At the DFT-PBE level, stannite-type Cu2Se4SnZn (+1.5% biaxial strain in the (001) plane) shows a V/N of 24.2 Å^3/atom. As measured, unstrained Cu2Se4SnZn (I-42m) has a volume of 22.93 Å³/atom (diffraction).